Simulation summary

crystal & space group & case & method & volume [Å³ per atom] & measured \\
\hline
MnCo6O8 & R-3m & - & PBE & 10 & - \\
Hg2Cd2SSeTe2 & Pmm2 & - & r²SCAN & 31 & - \\
GePb4C & Cm & - & PBEsol & 29 & - \\
ScGe2NbO8 & I-4 & uniaxially strained by +1% along [001] & MACE-MPA-0 (machine-learned potential) & 10 & - \\
Sb2S3 (antimony(III) sulfide) & Pnma & - & MACE-MPA-0+D3(BJ) (machine-learned potential) & 24 & volume = 24.36 Å³/atom (diffraction) \\
face-centered cubic palladium & - & - & optB88-vdW & 15 & volume = 14.75 Å³/atom (diffraction) \\
ordered In0.25Ga0.75N & P63mc & - & GFN1-xTB (tight binding) & 14 & - \\
Al7Au3Lu & R-3c & uniaxially strained by -0.5% along [11-20] & PET-OMat-S (machine-learned potential) & 18 & unstrained Al7Au3Lu (R-3c): volume = 17.52 Å³/atom (diffraction) \\
BaSrZrTiO6 & F-43m & +1% biaxial strain in the (001) plane & r²SCAN & 14 & - \\
Zn3As2 (zinc arsenide) & Pn-3m & under an applied pressure of 4 GPa & PET-OMat-S (machine-learned potential) & 20 & Zn3As2 (Pn-3m) at ambient pressure: volume = 19.61 Å³/atom (diffraction) \\
hcp zinc & P63/mmc & - & r²SCAN & 14 & volume = 15.21 Å³/atom (diffraction) \\
CdCuPb2O4 & P4/mmm & - & r²SCAN & 16 & - \\
Ga5AlP6 & P3m1 & - & PBEsol & 20 & - \\
AuPd & R-3m & - & rev-vdW-DF2 & 16 & - \\
Cs2GeCl6 (cesium hexachlorogermanate) & Fm-3m & - & PBE & 33 & volume = 29.56 Å³/atom (diffraction) \\
V2Sc2GeSi & P4mm & uniaxially strained by +1% along [100] & PBE & 17 & - \\